Q: What does hybrid DFT (HSE06) give for Ga5AlN3As3 [P3m1, No. 156] (remark: doubtful: it includes the strain energy of another functional's geometry)?
A: The formation energy per atom is -0.22 eV per atom.

Q: What does DFT (PBEsol) give for Pt (remark: doubtful)?
A: The compression modulus is 290 GPa.
Experimentally, Pt (Fm-3m) has a bulk modulus of 278 GPa.

Task: estimate the DFT-LDA result for Sc2PSb [P63/mmc, No. 194] (cell parameters taken from Sc2PBi).
Answer: N(E) within ~0.2 eV of E_F 0.393 states/eV per atom

Q: What does SevenNet-l3i5 (machine-learned potential) give for AgCu2SbSe4 [I-42m, No. 121]?
A: The Hill-averaged shear modulus G_H is 13.37 GPa, the Young's modulus (Voigt–Reuss–Hill average) is 36.98 GPa, the elastic modulus C11 is 65.24 GPa, the elastic modulus C12 is 48.04 GPa, the elastic modulus C13 is 46.69 GPa and the elastic modulus C33 is 62.41 GPa.

Q: What does r2SCAN+rVV10 give for Pb4MnSe2Te3 [I4mm] (+2.4% biaxial strain in the (001) plane) (remark: not the ground state)?
A: The largest atomic spin magnetic moment is 4.589 μB, the energy relative to the unstrained structure is 12.62 meV atom⁻¹ and the mean in-plane normal stress in the tension-positive convention is 2.596 GPa.

Q: What does DFT (r2SCAN) give for Na2NiO3 [C2/m, No. 12] (cell parameters taken from Na2PdO3)?
A: The calculated E_g (direct) is 0.929 eV.

Task: estimate the WC result for AgZn5 [P4/mmm, No. 123] (remark: doubtful: it includes the strain energy of another functional's geometry).
Answer: energy difference ΔE with respect to the P-62m phase 48.64 meV atom⁻¹

Task: estimate the PET-OMAD-S (machine-learned potential) result for Bi2S3 [P31c, No. 159] (biaxially strained by -0.8% in the (0001) plane).
Answer: energy relative to the unstrained structure 0.625 meV atom⁻¹ and mean in-plane normal stress in the tension-positive convention -0.511 GPa